Computed values

1. aluminum niobate [F-43m], at 4 GPa: r2SCAN meta-GGA atomic volume 22.7 A^3/atom
2. Ta2CrFe [Fm-3m]: HSE06 hybrid DFT atomic volume 14.2 A^3/atom
3. beryllium oxide [P6_3/m]: GAM atomic volume 8.7 A^3/atom; vs expt.: BeO (P63mc): volume = 6.90 Å³/atom (diffraction)
4. HfRuRhGa [F-43m]: HISS atomic volume 14.9 A^3/atom